{"compound": "Na2Ag2SeTe", "space_group": "P4mm", "method": "PBEsol", "volume [Å³ per atom]": 23.0}
{"compound": "HfB", "space_group": "Fm3̄m, No. 225", "system": "on the lattice of HfC", "method": "PBE", "electronic density of states near the Fermi level (within about 0.2 eV) [states/eV per atom]": 0.494, "average band velocity magnitude at E_F [10⁵ m/s]": 7.254}
{"compound": "CaH₂O₂", "system": "ultrathin sheet", "method": "r2SCAN", "average electron effective mass [m_0]": 0.76}
{"compound": "BaCaCu₂O₄", "space_group": "Amm2, No. 38", "system": "on the lattice of BaSrCu2O4", "method": "PBEsol", "electronic density of states near the Fermi level (within about 0.2 eV) [states/eV per atom]": 0.190}
{"compound": "Ba₂FeTaO₆", "space_group": "P4/mmm, No. 123", "method": "PET-OMat-S (machine-learned potential)", "remark": "not the ground state", "bulk modulus B [GPa]": 142}
{"compound": "HfPtP₂Cl₂", "space_group": "P2/m, No. 10", "method": "MACE-MPA-0 (machine-learned potential)", "volume [Å³ per atom]": 20.3}
{"compound": "Ag₂InGaO₄", "space_group": "P2/m, No. 10", "method": "PBEsol", "average of the 2 shortest interatomic distances from the Ag site [Å]": 2.068}
{"compound": "Ru4Pt2NiAl7", "space_group": "P4mm", "system": "+2.4% uniaxial strain along [110]", "method": "MACE-MPA-0 (machine-learned potential)", "volume [Å³ per atom]": 13.8}
{"compound": "Ge₆Sn₂Se₇Te", "space_group": "Pm, No. 6", "method": "rev-vdW-DF2", "remark": "doubtful: it includes the strain energy of another functional's geometry", "formation energy from the elements [eV atom⁻¹]": -0.28}
{"compound": "CoSBr", "space_group": "Pmmn, No. 59", "method": "vdW-DF", "volume [Å³ per atom]": 21.7}
{"compound": "w-BN", "space_group": "P6₃mc, No. 186", "system": "+3% biaxial strain in the (0001) plane", "experimental value": "unstrained BN (F-43m): electronic permittivity 4.5", "method": "LDA", "lowest optical phonon frequency at Γ (imaginary shown as negative) [1/cm]": 471.4, "relative permittivity ε_r (electronic contribution, averaged over directions)": 4.621}
{"compound": "In2NbSbO8", "space_group": "Cm", "method": "r2SCAN", "volume [Å³ per atom]": 14.2}
{"compound": "LiCoOSe", "space_group": "R3m, No. 160", "system": "at 1.5 GPa", "method": "PBE+U", "average electron effective mass [m_0]": 2.24}
{"compound": "Ge2ZnO3", "space_group": "C2/m", "method": "LDA", "volume [Å³ per atom]": 13.2}
{"compound": "Ti2Nb2CN3", "space_group": "Pmmm", "system": "+2% biaxial strain in the (100) plane", "method": "RPBE", "theoretical E_gap [eV]": 0.00}
{"compound": "hexagonal FeGe", "system": "spins ferromagnetic", "method": "PBEsol", "remark": "doubtful: it includes the strain energy of another functional's geometry", "formation energy from the elements [eV atom⁻¹]": -0.18}